Calculated properties

In3AlP4 in P-43m
functional: G₀W₀@r2SCAN
G0W0 Fermi surface complexity factor for holes: 2.7
minimum directional hole effective mass (G₀W₀): 0.68 m_e
one-shot GW effective mass of holes in the heaviest direction: 0.68 m_e
assured G₀W₀ valence-band complexity factor: 2.7
assured G0W0 hole DOS effective mass: 1.31 m_e

Mg2MnGa6 in R-3m
functional: Meep, on r2SCAN
wire-grid polarizer extinction ratio at 365 nm: 33.9 dB
pass-axis transmittance of the wire grid at 365 nm: 74 %

AlB2-type VB2
functional: DFT (r2SCAN)
atomic volume: 7.8 Å³/atom
experiment: volume = 7.82 Å³/atom (diffraction)

orthorhombic ZrTi3N4 in Cmmm, No. 65
functional: Meep, on r2SCAN
wire-grid polarizer extinction ratio at 365 nm: 8.4 dB
pass-axis transmittance of the wire grid at 365 nm: 73 %